With r2SCAN+rVV10, we obtain for LaLuSe3 [#63] a magnetization M of 0.00 μB/atom. Calculations on Mo3Pt [P21/m] with r²SCAN yield a magnetization M of 0.00 μB/atom. Calculations on Ca3Rh2Ge3 [Cmcm] with GGA-PBEsol yield a formation energy per atom of -0.75 eV/atom. Calculations on YBiTe4 [#129] with r2SCAN+rVV10 yield a crystal density of 7.38 g/cm3, a decomposition energy (negative if stable) of 80 meV per atom, an E_coh of 3.56 eV/atom and an electronic DOS g(EF) of 0.31 per eV per atom. Calculations on hafnium oxide [#31] with LDA yield a magnetization M of 0.00 μB/atom. With r2SCAN+rVV10, we obtain for Sr3Cd6Sb4P2 [#12] an average volume per atom of 28.0 Å^3/atom. With r²SCAN, we obtain for Pd4PbAs3 [#44] a spectral bandwidth of optical hyperbolicity of 0.00 eV, a C* of 5, a CIELAB lightness of 80, an a* (+ red, − green) of 2, a CIELAB b* of 4 and a lowest principal plasma energy of 3.29 eV. Calculations on RbZrSF3 [#51] with r2SCAN+rVV10 yield a formation energy per atom of -3.16 eV/atom. Calculations on NiAs-type platinum monobismuthide [#194] with vdW-DF-cx yield a magnetization M of 0.00 μB/atom. Calculations on SrSbH [#129] with GGA-PBEsol yield a crystal density of 4.68 g/cm3 and an electronic DOS g(EF) of 0.23 per eV per atom. Calculations on β-Li3TaO4 [C2/c] with HSE06 yield a computed band gap of 6.23 eV. Measurements on Li3TaO4 (C2/c) find a smallest direct gap of 4.85 eV (diffuse reflectance). Calculations on magnesium arsenide [#122] with r2SCAN+rVV10 yield a formation energy per atom of -0.75 eV/atom. When Mg3As2 (phase not stated) is measured, the formation enthalpy is -371.5 kJ/mol (298 K). With r²SCAN, we obtain for Zr4GeP3 [#221] a formation energy per atom of -1.35 eV/atom. With r2SCAN+rVV10, we obtain for In2TeSe2 [#160] an average volume per atom of 29.7 Å^3/atom. With r²SCAN, we obtain for CuGa [P213] a magnetization M of 0.00 μB/atom. With r²SCAN, we obtain for AuCdSb [#216] a planar-surface αs of 44 %, a quasi-static Q_LSPR (−ε1/ε2) at 300 nm of 0.71, a R(300 nm) of 58 % and a daylight transmittance at a film thickness of 10 nm of 17 %.